Computed values

crystal; symmetry; case; theory; remark; result; measured
cubic Rb4GeS4; P-43m; -; PBEsol; -; volume per atom 31.4 Å3/atom; -
orthorhombic Pb2BiNbO6; Pmm2; P = 4 GPa; mBJ; -; average electron effective mass 1.55 m0; -
GaY2N3; P3m1; -; RPBE; -; volume per atom 16.7 Å3/atom; -
CoCrS2Br2; -; sheet, +1% biaxial strain in its plane; PBE; doubtful; "mean density of states in a window of roughly ±0.2 eV centred on E_F 0.213 states/eV per atom; electron spin polarization in an energy window around E_F 40.11 %"; -
cubic GaAl3N4; P-43m; ε_biax = -1% in the (001) plane; HSE06@PBE; -; calculated minimum direct energy gap 4.618 eV; Al0.75Ga0.25N (alloy, wurtzite, P63mc): band gap = 5.25 eV (film, 300 K, deep-UV photoluminescence)
orthorhombic RuFeCSe; Pmn21; fixed RuFeCS cell; PBEsol; -; magnetic moment 0.15 Bohr magnetons per atom; -
cubic diamond (carbon); -; ε_biax = +0.5% in the (001) plane; Tersoff (force field); -; "strain energy per atom 1.037 meV/atom; average in-plane normal stress (+ tensile, − compressive) 5.808 GPa"; -
hexagonal LaAg2; P6/mmm; fixed LaCu2 cell; PBE; -; "mean density of states in a window of roughly ±0.2 eV centred on E_F 0.587 states/eV per atom; average electron speed at the Fermi level 5.532 10⁵ m/s"; -
CoNi3; I4/mmm; +1% uniaxial strain along [001]; MACE-MPA-0 (machine-learned potential); -; volume per atom 11.0 Å3/atom; -
VSi; Amm2; +1% uniaxial strain along [001], other dimensions held; PBE; -; "mean density of states in a window of roughly ±0.2 eV centred on E_F 0.572 states/eV per atom; average electron speed at the Fermi level 4.294 10⁵ m/s"; -
tetragonal Co3Pd2; I4/mmm; antiferromagnetic order between adjacent (100) planes; LDA; -; magnetic moment 0.00 Bohr magnetons per atom; -
hexagonal LiC; P-6m2; -; PBEsol; -; E_form 1.57 eV/atom; Li2C2 (Immm): formation enthalpy = -59.4 kJ/mol, or -0.154 eV per atom (give or take 0.022, at 298 K, from the heat of hydrolysis)
cubic Cu2O3 (copper(III) oxide); Pn-3m; -; r2SCAN; -; mean density of states in a window of roughly ±0.2 eV centred on E_F 0.844 states/eV per atom; -
trigonal CuAl; P3m1; -; PBEsol; -; "mean density of states in a window of roughly ±0.2 eV centred on E_F 0.309 states/eV per atom; average electron speed at the Fermi level 7.319 10⁵ m/s; direction-averaged Drude plasma frequency 6.960 eV; basal-plane Drude plasma energy ħω_p 6.904 eV; c-axis Drude plasma frequency 7.071 eV; bulk resistivity × MFP, directional mean 10.02 10⁻¹⁶ Ω m²"; -
tetragonal HgGeSeTe; P4/mmm; -; PET-OMat-S (machine-learned potential); -; lowest zone-center optical phonon frequency (negative if imaginary) -137.9 1/cm; -
W4S5Se3; Cm; -1% uniaxial strain along [001]; GFN1-xTB (tight binding); doubtful; average electron effective mass 0.78 m0; -
monoclinic SnGe6Si3; Cm; ε = +2.4% along [100], all other strain components zero; PBEsol; -; "⟨d_NN⟩ 2.446 Å; minimum first-shell distance around Ge 2.420 Å; maximum first-shell bond length around germanium 2.659 Å"; -
Ba2Y2Fe4O11; Cmmm; -; r2SCAN; -; largest local spin magnetic moment μ_spin 4.000 μ_B; -
trigonal MgCdZn2S4; P3m1; -; PBE; -; calculated bandgap 1.60 eV; -
Bi2Te3-type indium(III) telluride; R-3m; -; LDA; -; volume per atom 29.3 Å3/atom; In2Te3 (F-43m): volume = 35.18 Å³/atom (diffraction)
orthorhombic Sb2CoAlO6; Pmm2; -; rev-vdW-DF2; -; E_form -1.69 eV/atom; -
tetragonal Mg2ZnN2; I4/mmm; -; PBEsol; -; "polycrystalline shear modulus in the Voigt-Reuss-Hill approximation 59.79 GPa; Hill-averaged Young's modulus 153.5 GPa; single-crystal elastic constant C11 247.8 GPa; single-crystal elastic constant C12 20.27 GPa; single-crystal elastic constant C13 47.02 GPa"; -
orthorhombic ScNbGa2Sb2; Amm2; -; PET-MAD-S 1.6 (machine-learned potential); -; volume per atom 19.9 Å3/atom; -
CdZnTe2; Cm; +3% biaxial strain in the (001) plane; HSE06@PBE; -; calculated bandgap 1.43 eV; -
PdPtSn2; Pmn21; -; PET-OMat-S (machine-learned potential); -; volume per atom 19.9 Å3/atom; -
Ca2In2O5; Pmm2; -; PBE; -; calculated bandgap 1.35 eV; -
hexagonal Mn3Sn; P63/mmc; ε_biax = +1.6% in the (0001) plane; r2SCAN; -; magnetic moment 2.09 Bohr magnetons per atom; -
GeSi2C3; P3m1; -; HSE06@PBE; -; calculated bandgap 2.20 eV; -
rhombohedral PtAl; R-3m; -; MEAM (force field); -; volume per atom 14.7 Å3/atom; -
TiMo2Se6; -; sheet, on the lattice of TiMo2S6; PBEsol; -; "⟨d_NN⟩ 2.483 Å; thickness t measured between outermost atomic centres 3.640 Å; average of the 3 shortest interatomic distances from the Se site 2.518 Å"; -
tetragonal Cu6RuPdN2; P4/mmm; -; PBE; -; volume per atom 11.7 Å3/atom; -
monoclinic In2GeSiO7; Cm; ε_biax = -2% in the (001) plane; PBE+D3; -; calculated minimum direct energy gap 2.739 eV; -